Calculated properties

Formula; Symmetry; Case; experiment; Theory; Average volume per atom [A^3/atom]
In2O3; Pbcn; -; In2O3 (R-3c): volume = 12.61 Å³/atom (diffraction); HSE06; 12.3
Hg4S3Te; Amm2; -; -; HSE06; 28.2
BaSr2CaPd; P4/mmm, No. 123; -; -; PBEsol; 41.6
Ag3AlGa2O6; C2/m, No. 12; -; -; r2SCAN+D3(BJ); 11.5
TiVAlN; P-6m2, No. 187; -; -; PBEsol; 12.1
FeCo4Mn; P3m1, No. 156; -; -; SevenNet-l3i5 (machine-learned potential); 10.5
B1 tantalum monocarbide; -; +1.6% biaxial strain in the (110) plane; unstrained TaC (Fm-3m): volume = 11.04 Å³/atom (diffraction); PBEsol; 11.2
InAl2NAs2; I-4m2, No. 119; +1% biaxial strain in the (001) plane; -; r2SCAN; 19.2